Compound, Symmetry, Case, Method, Remark, Result, lab value
tetragonal LaScAg2F8, I4/mmm, -, SevenNet-0 (machine-learned potential), -, ΔHf -2.95 eV per atom, -
orthorhombic VWRhNi, Pmmm, -, MACE-MPA-0 (machine-learned potential), -, V/N 13.5 Å³/atom, -
LaLu2Y3Bi6, C2/m, -, r2SCAN meta-GGA, -, ΔHf -1.09 eV per atom, -
rhombohedral Rb2YGaBr6, R-3, -, vdW-DF3-opt1, without LO-TO splitting, highest Γ-point phonon frequency 188 1/cm, -
trigonal TaPt2SSe5, P3m1, external pressure of 1 GPa, HISS+SOC, -, calculated band gap 0.00 eV, -
hexagonal IrB2, P6_3/mmc, -, r2SCAN meta-GGA, -, mass density 12.46 g/cc; nearest-neighbor distance averaged over all atoms 2.027 angstrom; unit cell dimension a 3.061 angstrom; lattice constant c 7.022 angstrom; average distance from the Ir site to its 8 nearest neighbors 2.206 angstrom, -
tetragonal LuSbSe, I4/mmm, -, r2SCAN meta-GGA, -, elastic modulus C44 29.27 GPa; νH 0.284; longitudinal sound speed in the polycrystalline material 3.881 km s⁻¹; shear sound speed (polycrystalline) 2.133 km s⁻¹; Debye temperature from elastic wave velocities 244.0 K, -
CdZn3Se3Te, R3m, -, HISS, -, lowest optical phonon frequency at Γ (imaginary shown as negative) 57.66 1/cm, -
fluorite-type MgF2, Fm-3m, -, GW (G₀W₀@r2SCAN), -, calculated band gap 10.83 eV, MgF2 (P42/mnm): band gap 12.0 eV
monoclinic ZnGePSb, Cm, -, r2SCAN meta-GGA, -, V/N 24.1 Å³/atom, -
hexagonal ScNiGe, P6_3mc, -, HSE06 hybrid DFT, doubtful: it includes the strain energy of another functional's geometry, ΔHf -0.82 eV per atom, -
tetragonal Cs2PdH4, P4_2/mnm, -, MACE-MPA-0 (machine-learned potential), -, V/N 24.7 Å³/atom, -
InGa2Al3P6, Pmm2, -, GGA-PBEsol, without LO-TO splitting, highest Γ-point phonon frequency 446 1/cm, -
cubic Mn3Pt, Pm-3m, +1% (110) biaxial strain, AM05, -, mean density of states in a window of roughly ±0.2 eV centred on EF 1.290 states/eV per atom; average Fermi velocity 3.315 10⁵ m/s; DOS spin polarization near EF 15.63 %; maximum spin magnetic moment on a single atom 0.552 μB; energy difference ΔE with respect to the unstrained lattice 4.697 meV atom⁻¹; mean in-plane stress σ∥ (positive = tensile) 6.498 GPa, "Mn3Pt (Pm-3m): ordered moment 3 μB (for Mn, give or take 0.3, at 77 K, by neutron diffraction, on a powder)"
Na, Im-3m, -2.25% biaxial strain in the (111) plane, rVV10, -, "bulk resistivity × MFP, basal plane 13.27 10⁻¹⁶ Ω m²; bulk resistivity × MFP, c direction 13.29 10⁻¹⁶ Ω m²; mean in-plane stress σ∥ (positive = tensile) -0.368 GPa", -
orthorhombic ordered Rb0.5Na0.5Mg0.75Zn0.25As, Fmm2, -, HSE06 hybrid DFT, -, ΔHf -0.67 eV per atom, -
NbPt, P4/nmm, -, HSEsol, -, mean density of states in a window of roughly ±0.2 eV centred on EF 0.469 states/eV per atom; average Fermi velocity 6.169 10⁵ m/s; Hill-averaged shear modulus GH 62.73 GPa; VRH-averaged elastic modulus E 173.6 GPa; elastic modulus C11 370.9 GPa; elastic modulus C12 164.1 GPa, -
monoclinic ordered Pb2HgSe1.5Te1.5, Cm, -, GGA-PBEsol, -, lowest optical phonon frequency at Γ (imaginary shown as negative) 16.89 1/cm, -
rhombohedral Sc3In3YN7, R3m, -, HSE06 hybrid DFT, -, calculated band gap 2.44 eV, -
tetragonal CuGaSnTe4, I-4, constrained to the CuAlSnTe4 lattice, HSE06 hybrid DFT, without LO-TO splitting, highest Γ-point phonon frequency 203 1/cm, -
hexagonal RbSrCO3F, P-6m2, -, r2SCAN+D3(BJ)-ATM, -, V/N 16.4 Å³/atom, "volume 16.65 Å³/atom (293 K, diffraction)"
orthorhombic TiTa3, Immm, external pressure of 8 GPa, GGA-PBEsol, without LO-TO splitting, highest Γ-point phonon frequency 234 1/cm, -
trigonal CaLi2As2, P-3m1, -, GGA-PBEsol, -, V/N 20.4 Å³/atom, -
tetragonal NdCu2Ge2, I4/mmm, -, GGA-PBEsol, -, mean density of states in a window of roughly ±0.2 eV centred on EF 1.234 states/eV per atom; DOS spin polarization near EF 75.58 %; maximum spin magnetic moment on a single atom 3.203 μB, -